Crystal  Space group  Case  Theory  Remark  Calculated band-gap energy [eV]  expt.
AgAu2InSn2  Immm, #71  -  DFT (PBE)  -  0.0  -
rock-salt calcium sulfide  Fm-3m, #225  -  GW (G0W0 from PBE)  -  4.1  band gap 4.4 eV (indirect)
MgLa2Ni2  P4/mbm  -  DFT (PBEsol)  -  0.0  -
WSSe  P-6m2  -  GW (G0W0 from LDA)  doubtful  1.3  WSSe (P3m1): optical gap 1.84 eV (film, 1 layer, photoluminescence band centre)
CaHfO2S  P4/mmm  -  PBE0  -  4.4  -
Al2Se3  R3  -  DFT-LDA  -  0.9  Al2Se3 (defect wurtzite, P63mc): band gap 3.1 eV (300 K)
NbO6Sr2Ti  P4/mmm, #123  -3% (001) biaxial strain  r2SCAN meta-GGA  -  0.0  -
SnMoS2Se2  P-6m2  +1% biaxial strain in the (0001) plane  SCAN  doubtful: so small a gap may close between the k-points  0.0  -
LaCuSbCl  R3m  -  revPBE  -  1.6  -
GaTe (gallium telluride)  -  2D sheet  HSE06 hybrid DFT  -  2.3  -
AlBiO6Sc2  R3, #146  -  DFT-LDA  -  2.5  -
BiKO6Zr2  Fm-3m, #225  -  DFT (PBEsol)  -  0.8  -
rock-salt magnesium telluride  -  +1% (001) biaxial strain  GW (G0W0 from PBE)  -  1.1  unstrained MgTe (phase not stated): band gap 3.49 eV
ordered In0.5Ga0.5P  P3m1, #156  -  GW (G0W0 from PBE)  -  1.4  In0.5Ga0.5P (phase not stated): band gap 1.8 eV
InGa3SbAs3  Pmm2  -  PBEsol+D3  -  0.0  -
ordered In1.5Ga1.5N2As  P3m1, #156  +1% (10-10) biaxial strain  DFT (PBEsol)  -  0.0  -
zinc-blende Si0.5Sn0.5  -  -  DFT (PBE)  -  0.5  -
CdCl2 (cadmium chloride)  Fm-3m, #225  -  PBE0@PBE  -  3.6  CdCl2 (R-3m): band gap 6.4 eV (single crystal, near-normal-incidence reflectance)
BaSrSb4O12  P2/m  +1.5% uniaxial strain along [100]  DFT (PBEsol)  -  2.8  -
ordered Zr0.5Hf0.5O2  P-4m2, #115  -  GW (G0W0 from PBEsol)  -  6.0  -
CGeSn2  P3m1, #156  -  WC  -  0.0  -
AuTm  Pm-3m, #221  cell parameters taken from TmHg  r2SCAN meta-GGA  -  0.0  -
ordered Si0.5Ge0.5  Cm, #8  +3% [100] uniaxial strain  HSE06@PBE  -  0.7  Si0.5Ge0.5 (alloy, amorphous): optical gap 1.45 eV (film, hydrogenated a-Si,Ge:H, about 50 at.% Ge, glow discharge, Tauc plot)
SiGeP2O  P21  -  DFT (PBEsol)  -  0.9  -